r2SCAN+SOC run on Sc3AlN4 (Pmmm) finished: calculated largest eigenvalue gap in the neighborhood of the Fermi level = 0.694 eV, calculated E_LUMO − E_HOMO = 0.694 eV
optB88-vdW run on Zn₇S₄Se₃ (#160), As_Se (site 1 of 3), 1 out of 9 finished: calculated largest eigenvalue gap in the neighborhood of the Fermi level = 1.083 eV, calculated E_LUMO − E_HOMO = 0.000 eV
HSE06+D3(BJ) run on W₂Mo₃S₅Se₅ (#8), neutral V_Se (site 5 of 5), cell size N_atoms = 30 finished: calculated largest eigenvalue gap in the neighborhood of the Fermi level = 0.995 eV, calculated E_LUMO − E_HOMO = 0.995 eV
N12 run on In₇GaSe₆S₂ (#156) finished: calculated largest eigenvalue gap in the neighborhood of the Fermi level = 0.490 eV, calculated E_LUMO − E_HOMO = 0.490 eV
EV93 run on Zn₇Se₅Te₂ (#160), Cl_Se (site 2 of 5), 1 out of 15 finished: calculated largest eigenvalue gap in the neighborhood of the Fermi level = 0.953 eV, calculated E_LUMO − E_HOMO = 0.000 eV
HSE06 run on Sr₂CoGe₂O₇ (#113), neutral V_O (next to 2 Ge), cell size N_atoms = 48 finished: calculated largest eigenvalue gap in the neighborhood of the Fermi level = 3.692 eV, calculated E_LUMO − E_HOMO = 3.692 eV, total spin moment m_s of the cell = 12 μ_B, highest spin magnetic moment among all atomic sites = 2.608 μ_B
mBEEF run on In₆AlP₆Sb (#160), neutral V_In (site 3 of 6), cell size N_atoms = 42 (remark: doubtful: the moment doesn't fit the electron count, so bands are partly filled on this k-mesh) finished: calculated largest eigenvalue gap in the neighborhood of the Fermi level = 0.489 eV, calculated E_LUMO − E_HOMO = 0.000 eV
HSE06 run on Cd₃Hg₄ZnTe₈ (#6), neutral V_Te (site 6 of 8), cell size N_atoms = 32 finished: calculated largest eigenvalue gap in the neighborhood of the Fermi level = 0.938 eV, calculated E_LUMO − E_HOMO = 0.938 eV
HSE03 run on BaSb₂Al₂O₇ (#155) finished: calculated largest eigenvalue gap in the neighborhood of the Fermi level = 4.205 eV, calculated E_LUMO − E_HOMO = 4.205 eV
HSE06 run on Sn₂Si₅Ge₇ (#119), Sb_Ge (site 1 of 4), 1 out of 14 finished: calculated largest eigenvalue gap in the neighborhood of the Fermi level = 0.404 eV, calculated E_LUMO − E_HOMO = 0.000 eV
LDA run on MgCdZnS₃ (#8), Ga_Cd, Ga doping level: 16.7% (remark: doubtful: the moment doesn't fit the electron count, so bands are partly filled on this k-mesh) finished: calculated largest eigenvalue gap in the neighborhood of the Fermi level = 1.673 eV, calculated E_LUMO − E_HOMO = 0.000 eV
r2SCAN run on InGa₂P₂Sb (#8), neutral In_Ga (next to 2 P and 2 Sb), cell size N_atoms = 36 finished: calculated largest eigenvalue gap in the neighborhood of the Fermi level = 0.775 eV, calculated E_LUMO − E_HOMO = 0.775 eV
HSE06 run on Li₂BeSiSe₄ (#82), Zn_Li (site 1 of 2), Zn doping level: 6.25% finished: calculated largest eigenvalue gap in the neighborhood of the Fermi level = 3.448 eV, calculated E_LUMO − E_HOMO = 0.000 eV
r2SCAN run on WMo₃SSe₇ (#6) finished: calculated largest eigenvalue gap in the neighborhood of the Fermi level = 1.015 eV, calculated E_LUMO − E_HOMO = 1.015 eV
HSE06 run on Na2In2GeSe6 (Cc), neutral Se vacancy (site 5 of 6), 44-atom cell finished: calculated largest eigenvalue gap in the neighborhood of the Fermi level = 2.290 eV, calculated E_LUMO − E_HOMO = 2.290 eV [measured: undoped Na2In2GeSe6 (Cc): band gap = 2.47 eV (powder, UV-vis-NIR diffuse reflectance)]
rVV10 run on HSbS₂ (#2), neutral V_S (next to 1 H), cell size N_atoms = 32 finished: calculated largest eigenvalue gap in the neighborhood of the Fermi level = 1.286 eV, calculated E_LUMO − E_HOMO = 1.286 eV
DD-RSH-CAM run on Mg₂Cd₂Zn₃O₇ (#160), neutral V_Mg (site 1 of 2), cell size N_atoms = 42 (remark: doubtful) finished: calculated largest eigenvalue gap in the neighborhood of the Fermi level = 1.002 eV
HSE06+D3(BJ) run on Hf₃PtSe₈ (#12) finished: calculated largest eigenvalue gap in the neighborhood of the Fermi level = 0.929 eV, calculated E_LUMO − E_HOMO = 0.929 eV
DD-RSH-CAM run on chalcopyrite CdSnP₂, W_Sn, 1 out of 8 finished: calculated largest eigenvalue gap in the neighborhood of the Fermi level = 0.650 eV, calculated E_LUMO − E_HOMO = 0.650 eV, total spin moment m_s of the cell = 2 μ_B, highest spin magnetic moment among all atomic sites = 1.074 μ_B [measured: undoped CdSnP2 (chalcopyrite, I-42d): band gap = 1.17 eV (298 K, direct)]
HSE06 run on MgGa₂GeN₄ (#121) finished: calculated largest eigenvalue gap in the neighborhood of the Fermi level = 3.470 eV, calculated E_LUMO − E_HOMO = 3.470 eV
r2SCAN run on Ge₆SSe₄Te (#156), neutral S_Se (site 4 of 4), cell size N_atoms = 36 finished: calculated largest eigenvalue gap in the neighborhood of the Fermi level = 0.292 eV, calculated E_LUMO − E_HOMO = 0.292 eV
r2SCAN run on Sr₃AsClBr₂ (#123) finished: calculated largest eigenvalue gap in the neighborhood of the Fermi level = 1.860 eV, calculated E_LUMO − E_HOMO = 1.860 eV
sX-LDA run on SiC₂N₄ (#224) finished: calculated largest eigenvalue gap in the neighborhood of the Fermi level = 4.926 eV, calculated E_LUMO − E_HOMO = 4.926 eV
HSE06 run on Be₂Zn₃SSe₄ (#119), neutral Beᵢ, cell size N_atoms = 50 finished: calculated largest eigenvalue gap in the neighborhood of the Fermi level = 1.361 eV, calculated E_LUMO − E_HOMO = 1.361 eV
GW (G0W0 from PBEsol) run on ordered Mg₀.₄Cd₀.₆Te (#8) finished: calculated largest eigenvalue gap in the neighborhood of the Fermi level = 1.916 eV, calculated E_LUMO − E_HOMO = 1.916 eV [measured: Mg0.4Cd0.6Te (alloy, F-43m): band gap = 2.35 eV (film, 5 K)]
LDA run on Cd5Zn3S7Se (P3m1) finished: calculated largest eigenvalue gap in the neighborhood of the Fermi level = 0.672 eV, calculated E_LUMO − E_HOMO = 0.672 eV
HSEsol run on SrSc₂TiO₆ (#31), Y_Sr, 1 out of 4 finished: calculated largest eigenvalue gap in the neighborhood of the Fermi level = 2.801 eV, calculated E_LUMO − E_HOMO = 2.018 eV, total spin moment m_s of the cell = 1 μ_B, highest spin magnetic moment among all atomic sites = 0.730 μ_B
vdW-DF2 run on Cu2ZnSnSe4 (I-42m), Si substituting for Cu, 25% Si finished: calculated largest eigenvalue gap in the neighborhood of the Fermi level = 0.671 eV, calculated E_LUMO − E_HOMO = 0.000 eV [measured: undoped Cu2ZnSnSe4 (kesterite, I-4): band gap = 1.0 eV (approximate value)]
HSE06 run on Pb₇Se₅Te₂ (#12), neutral V_Pb (site 4 of 4), cell size N_atoms = 42 (remark: doubtful: the k-mesh, or the interpolation on it, may be too coarse) finished: calculated largest eigenvalue gap in the neighborhood of the Fermi level = 0.786 eV
LDA run on W₂OF₈ (#12) finished: calculated largest eigenvalue gap in the neighborhood of the Fermi level = 4.261 eV, calculated E_LUMO − E_HOMO = 0.000 eV
r2SCAN+rVV10 run on SrPb₃Ti₄O₁₂ (#38) finished: calculated largest eigenvalue gap in the neighborhood of the Fermi level = 2.108 eV, calculated E_LUMO − E_HOMO = 2.108 eV
r2SCAN run on NaCuMnSe₂ (#8), neutral Seᵢ, cell size N_atoms = 30 finished: calculated largest eigenvalue gap in the neighborhood of the Fermi level = 0.305 eV, calculated E_LUMO − E_HOMO = 0.211 eV